Calculated properties

Compound & Symmetry & Case & experiment & Method & Remark & Result \\
\hline
orthorhombic TaOS & Cmmm & - & - & r2SCAN & - & atomic volume 15.4 A^3/atom \\
rhombohedral In$_5$NP$_2$As$_2$ & R3m & - & - & PBE & - & density 5.211 g/cm^3; mean NN distance 2.489 Å; lattice parameter a 4.156 Å; unit-cell edge length c 51.13 Å; average first-shell bond length around the In site 2.551 Å \\
orthorhombic Mg$_6$S$_3$SeTe$_2$ & Pmm2 & - & - & PBEsol & - & atomic volume 26.3 A^3/atom \\
rhombohedral TbSmNi$_{17}$ & R3m & - & - & PBE & - & lattice parameter a 8.286 Å; unit-cell edge length c 12.05 Å \\
orthorhombic SnS (tin monosulfide) & Pnma & -3% equibiaxial strain in (100) & SnS (Pnma): a = 11.188, b = 3.977, c = 4.318 Å (295 K, powder XRD, on the paper's own axes); unstrained SnS (herzenbergite, Pnma): density 5.197 g/cm³ (calculated from cell, X-ray) & PBEsol & - & lattice parameter a 11.35 Å; unit-cell edge length b 3.867 Å; unit-cell edge length c 4.100 Å; density 5.564 g/cm^3; mean NN distance 2.629 Å; distance from sulfur to the closest atom in its first coordination shell 2.629 Å \\
orthorhombic MnSeO$_4$ (manganese selenate) & Cmcm & alternating spin-up and spin-down (001) planes & MnSeO4 (Pnma): volume 13.39 Å³/atom (diffraction) & SCAN & - & atomic volume 12.9 A^3/atom \\
trigonal KAlMo$_2$O$_8$ (potassium aluminum molybdate) & P$\bar{3}$m1 & P = 1.5 GPa & - & PBEsol & - & atomic volume 15.1 A^3/atom \\
tetragonal Ba$_2$SrTi$_3$O$_9$ & P4mm & ε$_{biax}$ = +3% in the (100) plane, all other strains zero & - & PBEsol & - & mean biaxial stress (tension positive) 7.645 GPa \\
CdF$_2$ (cadmium fluoride) & - & ultrathin sheet, strained +2% along both in-plane axes & - & WC & - & electron band mass 0.55 mₑ \\
PbSb2O6-type strontium metaantimonate & - & ε$_{biax}$ = +3% in the (0001) plane, all other strains zero & unstrained SrSb2O6 (P-31m): band gap 5.0 eV (powder, optical) & HSE06@PBE & - & calculated bandgap energy 3.79 eV \\
trigonal Ge$_2$SbGaTe$_5$ & P3m1 & +0.75% equibiaxial strain in (0001) & - & rev-vdW-DF2 & - & lattice parameter a 4.226 Å; unit-cell edge length c 16.62 Å; density 6.295 g/cm^3; mean NN distance 2.936 Å; distance from antimony to the closest atom in its first coordination shell 3.008 Å; maximum distance from Sb to its first-shell neighbors 3.194 Å \\
orthorhombic NbNBr & Pmn2$_1$ & - & - & SCAN & - & calculated bandgap energy 0.00 eV \\
Ge (germanium) & - & - & highest zone-centre phonon 301 cm⁻¹ (Raman spectroscopy) & rev-vdW-DF2 & without LO-TO splitting & highest-frequency Γ mode without LO–TO splitting 264 1/cm \\
orthorhombic YRe$_2$SiC & Cmcm & sheared by +4.5% between the [001] and [010] axes & - & PBEsol & - & density of states N(E) averaged over approximately E$_F$ ± 0.2 eV 0.413 states/eV per atom; strain energy E$_s$ 7.495 meV per atom; shearing stress 3.633 GPa \\
monoclinic InGa$_3$Al$_4$N$_8$ & Cm & +1.5% axial strain in the [001] direction & - & PET-OMAD-S (machine-learned potential) & - & strain energy E$_s$ 2.056 meV per atom; tension-positive uniaxial stress 3.883 GPa \\
orthorhombic CaSrHfSnO$_6$ & Pmmm & - & - & r2SCAN+rVV10 & - & atomic volume 13.4 A^3/atom \\
Ga3AlN2As2 & Cm & - & - & PBEsol & - & density 5.314 g/cm^3; mean NN distance 2.066 Å; lattice parameter a 11.77 Å; unit-cell edge length b 3.574 Å; unit-cell edge length c 6.251 Å; cell angle beta (conventional cell) 100.4 deg \\
tetragonal CoPd & P4/mmm & - & CoPd (phase not stated): saturation moment per atom 1.16 μB & WC & - & total magnetic moment per atom 1.11 μB per atom \\
orthorhombic Pd$_2$InP & Pmn2$_1$ & - & - & LDA & - & density of states N(E) averaged over approximately E$_F$ ± 0.2 eV 0.280 states/eV per atom \\
SnGe4SeTe4 & Cm & -3% biaxial strain in the (100) plane & - & r2SCAN+rVV10 & - & lattice parameter a 7.587 Å; unit-cell edge length b 4.053 Å; unit-cell edge length c 17.70 Å; density 6.113 g/cm^3; mean NN distance 2.762 Å; distance from germanium to the closest atom in its first coordination shell 2.725 Å \\
orthorhombic Cu$_2$Zn$_3$O$_5$ & Imm2 & - & - & PBEsol & - & total magnetic moment per atom 0.12 μB per atom \\
FePd2Ni3 & P4mm & - & - & MACE-MPA-0 (machine-learned potential) & - & lowest zone-center optical phonon frequency (negative if imaginary) 88.91 1/cm \\
cubic Ru$_2$GeSi & Fm$\bar{3}$m & - & - & PBE & - & elastic-constant Debye temperature T$_D$ 431.6 K \\
trigonal CdCl$_2$ (cadmium chloride) & P$\bar{3}$m1 & - & - & PBE & doubtful: it includes the strain energy of another functional's geometry & E − E(R$\bar{3}$m) 1.27 meV per atom \\
SrCo2Nb2O9 & Cmc21 & - & - & PBE+U & - & total magnetic moment per atom 0.00 μB per atom \\
monoclinic Ta$_3$VO$_{10}$ & Pm & P = 15 GPa & - & r2SCAN & - & lattice parameter a 3.808 Å; unit-cell edge length b 3.707 Å; unit-cell edge length c 12.47 Å; density 7.109 g/cm^3; mean NN distance 1.832 Å; distance from vanadium to the closest atom in its first coordination shell 1.604 Å \\
monoclinic TaNbO$_5$ & P2$_1$/m & +0.8% equibiaxial strain in (001) & - & PBE & - & electron band mass 0.67 mₑ \\
orthorhombic Ge$_3$SiO$_8$ & Imm2 & - & - & PBE & - & E$_{form}$ -1.85 eV atom⁻¹ \\
monoclinic Cu$_2$InAlO$_4$ & C2/m & -0.5% equibiaxial strain in (001) & - & AM05 & - & calculated smallest direct gap 1.242 eV \\
LaFeSc2O6 & I-42m & - & - & PBEsol & not the ground state & atomic volume 12.0 A^3/atom \\
HfB2 & P6/mmm & on the lattice of NbB2 & - & PBE & - & lowest zone-center optical phonon frequency (negative if imaginary) 482.3 1/cm \\
tetragonal ZrGeTe & P4/nmm & - & volume 21.42 Å³/atom (diffraction) & PET-OMat-S (machine-learned potential) & - & atomic volume 21.9 A^3/atom \\